compound & space group & case & theory & mean atomic volume [Å³/atom] & lab value \\
\hline
TlMgPO4·6H2O & Pmn21 & - & r2SCAN+rVV10 & 9.2 & - \\
MnCo & P4/mmm & - & DFT (PBEsol) & 10.4 & - \\
tetragonal Sr$_{2}$Ca$_{2}$Sb$_{2}$O & I4/mmm, No. 139 & - & r2SCAN meta-GGA & 27.8 & - \\
G-phase Ti$_{6}$Co$_{7}$Al$_{16}$ & - & - & r2SCAN meta-GGA & 13.8 & - \\
cubic BaVO$_{3}$ & - & - & r2SCAN meta-GGA & 12.2 & - \\
M23C6-type Mo$_{2}$Cr$_{21}$C$_{6}$ & - & treated as non-magnetic & r2SCAN meta-GGA & 10.2 & - \\
barite-type anhydrous calcium sulfate & Pnma, No. 62 & - & r2SCAN meta-GGA & 11.8 & CaSO4 (Cmcm): volume = 12.76 Å³/atom (diffraction) \\
ErNiSi & Pnma & - & r2SCAN meta-GGA & 16.4 & - \\
orthorhombic SrCa$_{2}$Ti$_{2}$O$_{7}$ & Cmc2$_{1}$, No. 36 & - & r2SCAN meta-GGA & 12.2 & - \\
orthorhombic Th$_{3}$B$_{2}$N$_{3}$ & Cmmm, No. 65 & - & r2SCAN+rVV10 & 14.4 & - \\
hexagonal Mn$_{5}$Ge$_{3}$ & P6$_{3}$/mcm, No. 193 & - & r2SCAN meta-GGA & 14.1 & - \\
Mn2Ti3O8 & P4332 & - & HSE06 hybrid DFT & 11.9 & - \\
orthorhombic YMoO$_{3}$ & Pnma, No. 62 & - & r2SCAN+U & 12.4 & - \\
rhombohedral (S$_{8}$)$_{3}$(AsI$_{3}$) & R3m, No. 160 & - & r2SCAN+rVV10 & 27.1 & volume = 27.84 Å³/atom (diffraction) \\
orthorhombic PbGa$_{2}$GeS$_{6}$ & Fdd2, No. 43 & - & r2SCAN+rVV10 & 23.6 & - \\
monoclinic ZnSnO$_{2}$ & C2/m, No. 12 & - & r2SCANh & 15.2 & - \\
monoclinic Ti$_{3}$Ni$_{4}$As$_{4}$ & Pm, No. 6 & - & r2SCAN meta-GGA & 14.5 & - \\
spinel ZnIn2O4 & Fd-3m & - & r2SCAN meta-GGA & 12.7 & - \\
monoclinic Li$_{8}$La$_{4}$TiNb$_{7}$O$_{28}$ & Pm, No. 6 & - & r2SCAN meta-GGA & 11.8 & - \\
trigonal Hg$_{3}$Bi$_{4}$Sb$_{2}$ & P-3m1, No. 164 & - & r2SCAN+rVV10 & 31.1 & - \\
Fe5Ga3 & Cmmm & - & r2SCAN meta-GGA & 12.7 & - \\
tetragonal Sr$_{5}$B$_{4}$TeO$_{14}$ & P4/mnc, No. 128 & - & r2SCAN meta-GGA & 12.6 & volume = 12.52 Å³/atom (293 K, diffraction) \\
tetragonal Ti$_{4}$Al$_{3}$ & I4/mmm, No. 139 & - & r2SCAN+rVV10 & 16.3 & - \\
tetragonal Ba$_{4}$Mg(CN$_{2}$)$_{4}$F$_{2}$ & I-4, No. 82 & - & r2SCAN meta-GGA & 17.8 & - \\
hexagonal Ti$_{5}$Sn$_{3}$O & P6$_{3}$/mcm, No. 193 & - & r2SCAN meta-GGA & 16.6 & - \\
monoclinic Ti$_{8}$C$_{3}$N$_{2}$ & C2/m, No. 12 & - & r2SCAN meta-GGA & 12.0 & - \\
tetragonal ThRuSi$_{3}$ & I4mm, No. 107 & - & r2SCAN meta-GGA & 17.7 & - \\
BaV4O9 & P4/n & - & r2SCAN+U & 14.7 & BaV4O9 (P2/c): volume = 11.73 Å³/atom (250 K, diffraction) \\
cubic MgPdTe & F-43m, No. 216 & - & r2SCAN meta-GGA & 21.4 & - \\
orthorhombic ScAl$_{3}$N$_{4}$ & Amm2, No. 38 & - & r2SCAN meta-GGA & 11.4 & - \\
Ti2C & R-3m & - & r2SCAN meta-GGA & 13.2 & - \\
monoclinic Li$_{6}$NBr$_{3}$ & P2$_{1}$/c, No. 14 & - & r2SCAN meta-GGA & 17.7 & Li6NBr3 (Fm-3m): volume = 17.59 Å³/atom (diffraction) \\